We ran PET-MAD-S 1.6+D3(BJ) (machine-learned potential) on C3H9ClGe (P2_1/m, No. 11) (at 4 GPa) and found that its volume is 8.5 Å^3/atom.
When In3S4 (R-3m, No. 166) is calculated with SCAN+rVV10, the volume is 22.3 Å^3/atom. When In3S4 (Fd-3m) is measured, the volume is 22.02 Å³/atom (diffraction).
When CaYSeS (R3m, No. 160) is calculated with r2SCAN meta-GGA, the volume is 23.3 Å^3/atom.
We ran DFT (PBEsol) on In3AlP2Sb2 (Amm2) and found that its volume is 28.4 Å^3/atom.
We ran r2SCAN meta-GGA on HfPo (Fm-3m, No. 225) and found that its volume is 27.1 Å^3/atom. Measurements on HfPo (P63/mmc) find a volume of 23.95 Å³/atom (diffraction).
We ran mBEEF on L12 Pt3Ga (Pm-3m) and found that its volume is 14.4 Å^3/atom. When Pt3Ga (P4/mbm) is measured, the volume is 14.76 Å³/atom (diffraction).
When CuV2O6 (Amm2, No. 38) is calculated with OFR2, the volume is 14.2 Å^3/atom.
We ran DFT (PBEsol) on MgGaAlSe3Te (P1, No. 1) and found that its volume is 26.7 Å^3/atom.
When BaVO2H (P4/mmm) is calculated with DFT (PBEsol), the volume is 12.0 Å^3/atom.
We ran r2SCAN meta-GGA on Ti3Fe3CN5 (P3m1, No. 156) (remark: doubtful: the run may have ended in a false, metastable or unconverged electronic or spin state) and found that its volume is 9.0 Å^3/atom.
When FeCo3Ni4 (Immm, No. 71) (+0.8% (100) biaxial strain) is calculated with DFT (PBEsol), the volume is 10.5 Å^3/atom.
When TaPd (P4/nmm) (-2% uniaxial strain along [100]) is calculated with r2SCAN meta-GGA, the volume is 16.4 Å^3/atom.
When Li5NCl2 (Immm, No. 71) is calculated with r2SCAN meta-GGA, the volume is 15.2 Å^3/atom.
We ran optB88-vdW on TiMoGe2Si2 (F222, No. 22) and found that its volume is 15.2 Å^3/atom.
When ZrTiTe4 (P2/m) (-2% uniaxial strain along [001]) is calculated with DFT-LDA, the volume is 26.5 Å^3/atom.
We ran SevenNet-0 (machine-learned potential) on Sc4Pd3 (R-3m) and found that its volume is 20.1 Å^3/atom.
When AlV3C2N2 (P-6m2, No. 187) is calculated with PET-OMat-S (machine-learned potential), the volume is 9.0 Å^3/atom.
We ran r2SCAN meta-GGA on Ba3La6CoCu2 (P-31m, No. 162) and found that its volume is 39.0 Å^3/atom.
We ran r2SCAN meta-GGA on ZrRuSi (Pnma) (-1.2% uniaxial strain along [001]) and found that its volume is 16.1 Å^3/atom. Experiment gives unstrained ZrRuSi (P-62m) a volume of 15.78 Å³/atom (diffraction).
We ran DFT (PBEsol) on V3Se (I-42m) and found that its volume is 13.3 Å^3/atom.
We ran HSE12 on Hf2Se3 (C2/m, No. 12) and found that its volume is 22.3 Å^3/atom.
We ran r2SCAN meta-GGA on rock salt CaO (under uniaxial strain of +1.2% in the [110] direction) and found that its volume is 13.9 Å^3/atom. As measured, unstrained CaO (Fm-3m) has a volume of 13.94 Å³/atom (298 K, diffraction).
When Rb2MgZn2S4 (C2/m) is calculated with DFT (PBEsol), the volume is 22.8 Å^3/atom.
When YNi4B (P6/mmm, No. 191) (+0.5% (0001) biaxial strain) is calculated with r2SCAN meta-GGA, the volume is 12.2 Å^3/atom.
We ran DFT (PBEsol) on MgF2 (Cmce, No. 64) and found that its volume is 12.5 Å^3/atom. As measured, MgF2 (P42/mnm) has a volume of 10.87 Å³/atom (diffraction).
When PtCu3 (Pmm2) is calculated with DFT (PBEsol), the volume is 12.5 Å^3/atom.
When MnPt5Co6 (Cmmm) is calculated with DFT (PBEsol), the volume is 12.7 Å^3/atom.
When SrSc2S4 (I422, No. 97) is calculated with r2SCAN meta-GGA, the volume is 26.3 Å^3/atom. As measured, SrSc2S4 (Pnma) has a volume of 21.44 Å³/atom (diffraction).
When Ag2CuAl4 (R3m, No. 160) is calculated with EAM (force field) (remark: doubtful: it relaxed to a cell whose proportions differ from the given one's by over 8%), the volume is 16.1 Å^3/atom.
We ran DFT (PBEsol) on MnAl2 (P4/mmm, No. 123) (magnetic ordering: 120° spiral) and found that its volume is 15.4 Å^3/atom.
We ran DFT (PBEsol) on HfRhIn5 (P4/mmm, No. 123) (at 0.5 GPa) and found that its volume is 21.0 Å^3/atom.
We ran DFT (PBEsol) on Mo4Ru6CoNi (Cm) and found that its volume is 13.5 Å^3/atom.